HfRhP [P-62m]; r²SCAN; atomic volume: 15.0 Å³ per atom
YPt2Pd [P4/mmm]; AM05; atomic volume: 16.7 Å³ per atom
Al4NAs2Sb [I-4]; LDA; atomic volume: 19.6 Å³ per atom
tetragonal NbNi₂Rh [P4/mmm, tetragonal]; r²SCAN; atomic volume: 12.9 Å³ per atom
La2HfZrO7 [Cm], at 10 GPa; PBEsol; atomic volume: 12.6 Å³ per atom
trigonal AgAu₂CaZn₂ [P3̄m1, trigonal]; SevenNet-l3i5 (machine-learned potential); atomic volume: 19.5 Å³ per atom
orthorhombic NiRe₂Sn₃ [Cmmm, orthorhombic]; HSE03; atomic volume: 19.2 Å³ per atom
MnCN2 [R-3m]; revPBE0; atomic volume: 11.9 Å³ per atom
cubic Li₃PS₄ [P4̄3m, cubic]; PET-OMAD-S (machine-learned potential); atomic volume: 19.2 Å³ per atom
cubic antiperovskite OSnSr₃; PBEsol; atomic volume: 26.5 Å³ per atom
triclinic ordered Ag₂Sn₀.₇₅Ge₀.₂₅ [P1, triclinic]; SevenNet-l3i5 (machine-learned potential); atomic volume: 20.0 Å³ per atom
ScLiZnAl [F-43m]; HSE06; atomic volume: 16.2 Å³ per atom
rocksalt NY; optB88-vdW; atomic volume: 14.7 Å³ per atom; vs measured: volume = 14.65 Å³/atom (diffraction)
trigonal LaPd₂Sb₂Zr [P3̄m1, trigonal]; HSE06; atomic volume: 22.4 Å³ per atom
Na3LiSr2O4 [Cm]; MACE-MPA-0+D3(BJ) (machine-learned potential); atomic volume: 14.6 Å³ per atom
CuAu-ordered InGaP2 [P-4m2]; r²SCAN; atomic volume: 22.9 Å³ per atom